Calculated properties

At the revTPSS level, PZO (space group Pm-3m) (at 5 GPa) shows a Hill-averaged Poisson ratio of 0.298, a longitudinal sound velocity vl (polycrystalline) of 6.094 km/s, a S-wave velocity of the polycrystalline material of 3.268 km/s and an elastic Debye temperature θD of 451.0 K. According to r²SCAN, a sheet of CrOCl has an IP of 6.47 eV. According to LDA, CGe5 (space group P3m1) has a DOS within ~0.2 eV of EF of 0.076 states/eV per atom. At the GGA-PBEsol level, BrNa2O8P (space group P3) (remark: doubtful) shows a mean Br-site bond distance (CN = 4) of 1.635 angstrom. At the GGA-PBEsol level, ruthenium disulfide (space group Pa-3) (keeping the RuSe2 lattice) shows a computed bandgap energy of 0.50 eV. As measured, unstrained RuS2 (Pa-3) has a band gap of 1.3 eV (indirect). At the MACE-MPA-0 (machine-learned potential) level, As5Ga3In4P2 (space group R3m) shows a C44 of 21.60 GPa. At the LDA level, a nanosheet of molybdenum diselenide shows an E_vac − E_CBM of 4.01 eV. According to PET-OMat-S (machine-learned potential), NbS4Ti (space group I41/a) has a formation energy per atom of -0.83 eV/atom. According to HSE, aluminum nitride (shear strain of +2.25% between the [0001] and [1-100] directions) has a computed bandgap energy of 5.68 eV. When unstrained AlN (wurtzite, P63mc) is measured, the band gap is 5.9 eV (300 K). According to EAM (force field), B2 PdTi (space group Pm-3m) has a K0 of 150 GPa. At the MACE-MPA-0 (machine-learned potential) level, Ru2Ni2Cu (space group C2/m) (-0.8% biaxial strain in the (100) plane) shows a strain energy per atom of 1.665 meV per atom and an average in-plane stress (tensile positive) of -2.687 GPa. According to GGA-PBEsol, Al3InO8Zn2 (space group R-3m) has an a-axis length of 5.798 angstrom, a unit-cell parameter c of 14.82 angstrom, a ρ of 5.246 g/cm^3, an average nearest-neighbor distance of 1.948 angstrom, a shortest O–neighbor distance in the first coordination shell of 1.916 angstrom and a largest O–ligand distance in the first coordination shell of 2.124 angstrom. At the GGA-PBE level, chromium nitride (space group P-6m2) shows a DOS within ~0.2 eV of EF of 0.709 states/eV per atom, an average vF of 3.308 10⁵ m/s, a G_Hill of 231.0 GPa, a VRH Young's modulus of 569.5 GPa, a C11 of 678.2 GPa and a C12 of 168.2 GPa. As measured, CrN (B1-NaCl, Fm-3m) has a Young's modulus of 400 GPa. At the GGA-PBE level, GeSiCSn (space group P3m1) shows a V/N of 19.0 Å³ per atom. According to GGA-PBEsol, zinc silicon nitride (space group R3m) has a CBM effective mass of 0.23 m0. According to GGA-PBEsol, L10 CoPt (nonmagnetic calculation) has a DOS within ~0.4 eV of EF of 2.188 states/eV per atom. At the GGA-PBEsol level, α-germanium telluride shows a V/N of 26.2 Å³ per atom. Experiment gives GeTe (Fm-3m) a volume of 27.16 Å³/atom (diffraction). At the GGA-PBEsol level, Li2Fe2PAs (space group P4mm) (spins alternating (001) planes) (remark: doubtful: it includes the strain energy of another functional's geometry) shows an energy relative to the ferromagnetically initialized state of -1.06 meV per Fe atom. At the GGA-PBEsol level, CPbSiSn (space group Cm) shows a formation energy per atom of 0.43 eV/atom. According to Tersoff (force field), ordered Si0.5Ge0.5 (space group R-3m) (under biaxial strain of +0.5% in the (0001) plane) has a strain energy per atom of 0.660 meV per atom and an average in-plane stress (tensile positive) of 0.987 GPa. At the r²SCAN level, InMnF4 (space group I4/mcm) shows a largest atomic spin magnetic moment of 3.800 Bohr magnetons. At the Tersoff (force field) level, 4H-silicon carbide (space group P63mc) (under biaxial strain of +1% in the (0001) plane) shows a strain energy per atom of 3.752 meV per atom and an average in-plane stress (tensile positive) of 5.848 GPa. At the r²SCAN level, rutile vanadium dioxide (space group P42/mnm) shows a V/N of 9.8 Å³ per atom. When it is measured, the volume is 9.77 Å³/atom (diffraction). According to SevenNet-0 (machine-learned potential), CdO6Sc2Zn2 (space group R3m) has a K0 of 135 GPa. At the revTPSS level, body-centered cubic gold shows a V/N of 17.1 Å³ per atom. Experimentally, Au (Fm-3m) has a volume of 16.96 Å³/atom (diffraction). According to SevenNet-0 (machine-learned potential), Co3IrSi4 (space group R3) (under uniaxial strain of +2% in the [0001] direction, other dimensions fixed) (remark: without LO-TO splitting) has a highest-frequency Γ mode without LO–TO splitting of 374 cm⁻¹. At the r²SCAN level, AgCu2Pt (space group F-43m) (at 6 GPa) shows a V/N of 13.7 Å³ per atom. According to PBEsol+D3, CsF6GeNa (space group F-43m) has a K0 of 36 GPa. According to GGA-PBE, VTiSi2 (space group Pmmm) has a V/N of 13.8 Å³ per atom. According to PBE+U, rutile-type cobalt fluoride (keeping the MnF2 lattice) has a largest atomic spin magnetic moment of 2.714 Bohr magnetons. Measurements on unstrained CoF2 (rutile, P42/mnm) find an ordered moment of 2.57 μB (powder, for Co, neutron diffraction). At the MACE-MPA-0+D3(BJ) (machine-learned potential) level, GeO6Zr2 (space group C222) shows a formation energy per atom of -2.70 eV/atom. At the RPBE level, GaNbC2 (space group P63mc) (remark: doubtful: the gap is so narrow that the bands may be inverted) shows a CBM effective mass of 0.41 m0.